We ran r2SCAN, for the best-conducting or the mean polarisation on PtCa$_{2}$Li (Fm$\bar{3}$m) (remark: above a zero of ε1 at 2.71 eV that is too damped to count) and found that its first plasmon energy E$_{p}$ (best-conducting or mean polarisation) is 5.48 eV.
When Ni2Ce (Fd-3m) is measured, the volume is 15.87 Å³/atom (diffraction). We ran DFT (r2SCAN) on MgCu2-type Ni$_{2}$Ce and found that its atomic volume is 15.1 A^3/atom.